## NbO4Os (space group Cmmm, #65)
MACE-MPA-0 (machine-learned potential) results
volume: 12 Å³/atom

## S8VW3 (space group Imm2, #44)
r2SCAN+rVV10 results
remark: doubtful: it includes the strain energy of another functional's geometry
energy of formation: -1.0 eV/atom

## niobium monoarsenide (space group I41md, #109), using the NbP cell parameters
GGA-PBE results
bulk modulus: 250 GPa
lab value: NbAs (tetragonal, I41md): bulk modulus 180 GPa (high-pressure XRD)

## PtCoGeSi (space group P21)
GGA-PBE results
energy of formation: -0.3 eV/atom

## O2PbSn (space group P4mm, #99), ε_biax = +3.6% in the (001) plane
r2SCAN+rVV10 results
energy relative to the unstrained cell: 21.97 meV/atom
mean in-plane stress, positive in tension: 5.197 GPa

## Mo2Se6Ti (space group P-3m1, #164)
HSEsol results
theoretical band gap: 0.0 eV

## InPd2Sr2 (space group C2/c, #15)
GGA-PBEsol results
volume: 25 Å³/atom
lab value: volume 25.54 Å³/atom (diffraction)

## silicon(IV) oxide (space group C2/c, #15)
GGA-PBEsol results
theoretical band gap: 5.7 eV
lab value: SiO2 (phase not stated): band gap 9.0 eV (indirect)

## boron monophosphide (space group R-3m, #166)
GGA-PBEsol results
bulk modulus: 163 GPa
lab value: BP (zinc blende, F-43m): bulk modulus 174 GPa (powder, 300 K, XRD in diamond anvil cell)

## titanium(IV) telluride, 2D sheet
r²SCAN results
remark: without LO-TO splitting
top optical phonon: 269 cm-1

## HfZr3Ti2N6 (space group Cm), -1% biaxial strain in the (001) plane
GGA-PBEsol results
lattice constant a: 10.29 Å
lattice constant b: 3.112 Å
lattice constant c: 8.903 Å
density: 8.094 g/cm³
mean distance to the nearest neighbour: 2.172 Å
shortest distance from Ti to its first shell of neighbours: 2.123 Å

## HfMo2P6Sr (space group Pma2, #28), ε_biax = +1.5% in the (001) plane
PET-OMAD-S (machine-learned potential) results
volume: 18 Å³/atom

## Hg3ZnSSe3 (space group R3m)
PET-OMat-S (machine-learned potential) results
elastic constant C44: 14.14 GPa
Poisson's ratio (Hill average): 0.336
longitudinal speed of sound in a polycrystal: 3.122 km/s
transverse speed of sound in a polycrystal: 1.553 km/s
elastic Debye temperature: 171.1 K

## AgLiNb2O6 (space group R3, #146)
MACE-MPA-0 (machine-learned potential) results
volume: 13 Å³/atom

## MgZn3O4 (space group Pm)
PBE0@PBE results
theoretical band gap: 3.7 eV
lab value: Mg0.25Zn0.75O (alloy, wurtzite, P63mc): band gap 3.8 eV (film, 300 K, optical absorption)

## F4MnNi (space group Cmmm, #65)
vdW-DF-C09 results
largest spin moment on one atom: 4.491 μB